Within r2SCAN+U+rVV10, SrNiTeO6 (space group P312, trigonal) is found to have an atomic volume of 13 Å^3/atom.

Within r2SCAN+rVV10, Pb23CoSn8Te32 (space group Cm, monoclinic) is found to have an atomic volume of 34 Å^3/atom.

Ca2Cu2Ge3 (space group Cmcm) was studied in r2SCAN, where its atomic volume equals 19 Å^3/atom.

MoTeS (space group R3m, rhombohedral) was studied in r2SCAN+rVV10, where its atomic volume equals 21 Å^3/atom.

Within r2SCAN, Mo27Si36C (space group Imm2, orthorhombic) (spin polarization neglected) is found to have an atomic volume of 14 Å^3/atom.

Nb4Au (space group Fmmm, orthorhombic) was studied in r2SCAN, where its atomic volume equals 18 Å^3/atom.

Measurements on V3Ge (Pm-3n) find a volume of 13.48 Å³/atom (diffraction). A15 V3Ge was studied in PBEsol, where its atomic volume equals 13 Å^3/atom.

TiNb2O7 (space group P1) was studied in r2SCAN, where its atomic volume equals 13 Å^3/atom.

Within r2SCAN, MgAl2SiN4 (space group Pc) is found to have an atomic volume of 10 Å^3/atom.

SrPtIn (space group Pnma) was studied in r2SCAN+rVV10, where its atomic volume equals 24 Å^3/atom.

As measured, BiFeO3 (R3c) has a volume of 12.46 Å³/atom (298 K, diffraction). Within r2SCAN+U, BiFeO3 (space group R-3, rhombohedral) is found to have an atomic volume of 16 Å^3/atom.

Ca2Ir2Ga (space group Immm, orthorhombic) was studied in r2SCAN+rVV10, where its atomic volume equals 20 Å^3/atom.

Pd3In2P (space group Cmcm, orthorhombic) was studied in r2SCAN, where its atomic volume equals 18 Å^3/atom.

Within r2SCAN, Bi6WO12 (space group R-3) is found to have an atomic volume of 16 Å^3/atom.

Within r2SCANh, CaMg40Zn7N32 (space group Imm2, orthorhombic) is found to have an atomic volume of 12 Å^3/atom.

Within vdW-DF3-opt2, ZnSb4Te7 (space group P-3m1, trigonal) is found to have an atomic volume of 31 Å^3/atom.

PbGe4Te4Se (space group R3m, rhombohedral) was studied in vdW-DF-cx, where its atomic volume equals 27 Å^3/atom.

In experiments on SrCuF4 (I4/mcm), the volume is 14.16 Å³/atom (diffraction). Within HSE06, SrCuF4 (space group I4/mcm, tetragonal) is found to have an atomic volume of 14 Å^3/atom.

Within r2SCAN, Pr15InI16O80 (space group C2) is found to have an atomic volume of 15 Å^3/atom.

Within r2SCAN, TiRh2 (space group Pnma, orthorhombic) is found to have an atomic volume of 14 Å^3/atom.

In8Ga16Al7SbO48 (space group C2, monoclinic) (spin polarization neglected) was studied in r2SCANh, where its atomic volume equals 11 Å^3/atom.

TiWO4 (space group P2/m) was studied in r2SCAN+U, where its atomic volume equals 11 Å^3/atom.

NaBi3O4Br2 (space group Cmcm, orthorhombic) was studied in r2SCAN, where its atomic volume equals 20 Å^3/atom.

SrMg8Cd3S12 (space group P1, triclinic) was studied in r2SCANh, where its atomic volume equals 24 Å^3/atom.